Cs3Sr2F7 (I4/mmm, tetragonal) was studied in r²SCAN (remark: without LO-TO splitting), where its highest zone-center phonon frequency equals 385 cm-1.
Within HSE, zircon-type ThGeO4 (remark: without LO-TO splitting) is found to have a highest zone-center phonon frequency of 838 cm-1.
In6MoO12 (R-3, rhombohedral) was studied in r²SCAN (remark: without LO-TO splitting), where its highest zone-center phonon frequency equals 783 cm-1.
La3Ga5SnO14 (P321, trigonal) was studied in GGA-PBEsol (remark: without LO-TO splitting), where its highest zone-center phonon frequency equals 728 cm-1.
SrMg2O3 (Immm, orthorhombic) was studied in r²SCAN (remark: without LO-TO splitting), where its highest zone-center phonon frequency equals 564 cm-1.
Sr2Cu2ZrS5 (C2/m, monoclinic) was studied in r²SCAN (remark: without LO-TO splitting), where its highest zone-center phonon frequency equals 336 cm-1.
Within r²SCAN, double perovskite La2MgGeO6 (remark: without LO-TO splitting) is found to have a highest zone-center phonon frequency of 722 cm-1.
columbite-type MgV2O6 was studied in r²SCAN (remark: without LO-TO splitting), where its highest zone-center phonon frequency equals 957 cm-1. When MgV2O6 (C2/m) is measured, the highest zone-centre phonon is 925 cm⁻¹ (powder, Raman).
Within r²SCAN, SmTaO4 (C2/c) (remark: without LO-TO splitting) is found to have a highest zone-center phonon frequency of 812 cm-1.
Within r²SCAN, GaTaO4 (Pnc2, orthorhombic) (remark: without LO-TO splitting) is found to have a highest zone-center phonon frequency of 866 cm-1.
Within r²SCAN, YCrO3 (Pnma, orthorhombic) (remark: without LO-TO splitting) is found to have a highest zone-center phonon frequency of 702 cm-1.
ordered Ge0.25Si0.75O2 (P3221, trigonal) was studied in HSE (remark: without LO-TO splitting), where its highest zone-center phonon frequency equals 1188 cm-1.
BiMg2VO6 (Cmcm, orthorhombic) was studied in HSE (remark: without LO-TO splitting), where its highest zone-center phonon frequency equals 980 cm-1.
Within HSE, olivine-type CaYGaO4 (remark: without LO-TO splitting) is found to have a highest zone-center phonon frequency of 694 cm-1.
Within r²SCAN, Bi2Si2O7 (C2/m, monoclinic) (remark: without LO-TO splitting) is found to have a highest zone-center phonon frequency of 1050 cm-1.
Within r²SCAN, tetragonal double perovskite Sr2GaSbO6 (remark: without LO-TO splitting) is found to have a highest zone-center phonon frequency of 784 cm-1.
LaLuO3 (Pnma) was studied in HSE (remark: without LO-TO splitting), where its highest zone-center phonon frequency equals 632 cm-1.
Bi4Ta2O11 (P-1) was studied in HSE (remark: without LO-TO splitting), where its highest zone-center phonon frequency equals 917 cm-1.
Within r²SCAN, PbHf(BO3)2 (R-3, rhombohedral) (remark: without LO-TO splitting) is found to have a highest zone-center phonon frequency of 1250 cm-1.
Within HSE, Ca3Ga3NbSi2O14 (P321, trigonal) (remark: without LO-TO splitting) is found to have a highest zone-center phonon frequency of 1006 cm-1.
Within r²SCAN+rVV10, pyrophyllite dehydroxylate (Al2Si4O11) (remark: without LO-TO splitting) is found to have a highest zone-center phonon frequency of 1136 cm-1.
wolframite-type MnWO4 was studied in r²SCAN+U (remark: without LO-TO splitting), where its highest zone-center phonon frequency equals 872 cm-1. Experiment gives MnWO4 (P2/c) a highest zone-centre phonon of 885 cm⁻¹ (Raman scattering).
MgTa2O6 (P42/mnm) was studied in r²SCAN (remark: without LO-TO splitting), where its highest zone-center phonon frequency equals 890 cm-1.
M-type GdTaO4 was studied in r²SCAN (remark: without LO-TO splitting), where its highest zone-center phonon frequency equals 814 cm-1.
BaZn2Si2O7 (Cmcm, orthorhombic) was studied in r²SCAN (remark: without LO-TO splitting), where its highest zone-center phonon frequency equals 1027 cm-1.
Ac3CoO6 (Cmc21, orthorhombic) was studied in r²SCAN (remark: without LO-TO splitting), where its highest zone-center phonon frequency equals 611 cm-1.
PbB4O7 (Pmn21, orthorhombic) was studied in r²SCAN (remark: without LO-TO splitting), where its highest zone-center phonon frequency equals 1332 cm-1.
Y5Ru2O12 (C2/m) was studied in r²SCAN (remark: without LO-TO splitting), where its highest zone-center phonon frequency equals 733 cm-1.
Within HSE, CaTa2O6 (Pnma) (remark: without LO-TO splitting) is found to have a highest zone-center phonon frequency of 922 cm-1.
Ba3W2O9 (R-3c, rhombohedral) was studied in HSE (remark: without LO-TO splitting), where its highest zone-center phonon frequency equals 889 cm-1.